| Formula | Symmetry | Case | experiment | Method | Remark | Result |
|---|---|---|---|---|---|---|
| NbTiSr2O6 | P4/mmm | - | - | DFT-PBEsol | - | density of states within about 0.2 eV of the Fermi level 0.209 states/eV per atom; shear modulus (Hill average) 103.3 GPa; Young's modulus (Hill average) 261.3 GPa; elastic constant C11 315.6 GPa; elastic constant C12 141.3 GPa; elastic constant C13 97.15 GPa |
| SnBa3S4 | Pm-3m | - | - | MACE-MPA-0 (machine-learned potential) | - | formation energy -1.62 eV per atom |
| zinc-blende Si0.5Sn0.5 | - | - | - | DFT (r2SCAN) | - | calculated band gap 0.77 eV |
| WRuO4 | Cmmm | -1% biaxial strain in the (010) plane | - | DFT-PBEsol | - | lattice constant a 6.690 Å; lattice constant b 6.858 Å; lattice constant c 2.751 Å; density 9.181 g/cm³; mean distance to the nearest neighbour 1.947 Å; shortest distance from Ru to its first shell of neighbours 1.989 Å |
| AlB7P8 | Imm2 | at 0.5 GPa | - | PBE+D3(BJ) | - | lattice constant a 3.266 Å; lattice constant b 26.98 Å; lattice constant c 5.757 Å; density 2.294 g/cm³; mean distance to the nearest neighbour 1.879 Å; shortest distance from Al to its first shell of neighbours 2.063 Å |
| IrPt5GeSi5 | Pm | - | - | DFT-PBE | - | density of states within about 0.4 eV of the Fermi level 0.155 states/eV per atom |
| SnGe6Pb | Pm | - | - | MACE-MPA-0 (machine-learned potential) | - | shear modulus (Hill average) 23.30 GPa; Young's modulus (Hill average) 60.98 GPa |
| wurtzite MgO | - | -1% biaxial strain in the (10-10) plane | unstrained MgO (rocksalt, Fm-3m): highest zone-centre phonon = 396.5 cm⁻¹ (single crystal, 295 K, infrared reflectance) | PET-OMAD-S (machine-learned potential) | without LO-TO splitting | highest zone-center phonon frequency 530 cm⁻¹ |
| Y3TaO7 | C2221 | -2% uniaxial strain along [010] | - | optB88-vdW | - | hole mass (harmonic mean over directions) 1.954 m_e |
| 2H-SiC | P63mc | +0.8% biaxial strain in the (10-10) plane | - | Tersoff (force field) | - | energy relative to the unstrained cell 2.187 meV/atom; mean in-plane stress, positive in tension 4.412 GPa |
| Zr2BiAuO6 | P4/mmm | - | - | DFT-PBE | - | calculated band gap 0.00 eV |
| α-ZrSi | Pnma | +3% biaxial strain in the (001) plane, other dimensions held | - | DFT-PBEsol | - | mean distance to the nearest neighbour 2.636 Å; shortest distance from Si to its first shell of neighbours 2.516 Å; longest distance from Si to its first shell of neighbours 2.954 Å |
| ordered Si0.5Ge0.3Sn0.2 | R3m | +1.5% biaxial strain in the (0001) plane | - | DFT-PBE | - | strain normal to the (0001) plane -0.611 % |
| NbZrCN | P4/mmm | -0.5% biaxial strain in the (001) plane | - | DFT-PBE | - | density of states within about 0.2 eV of the Fermi level 0.366 states/eV per atom; mean Fermi velocity 7.763 10⁵ m/s; energy relative to the unstrained cell 1.292 meV/atom; mean in-plane stress, positive in tension -3.297 GPa |
| ordered Cd0.5Zn0.5Te | P-4m2 | -0.8% uniaxial strain along [001] | - | PET-MAD-S 1.6 (machine-learned potential) | - | energy relative to the unstrained cell 0.200 meV/atom; uniaxial stress, positive in tension -0.259 GPa |
| Ni3CaRb4F12 | R-3m | - | - | PBE+U | - | volume 16.3 Å³ per atom |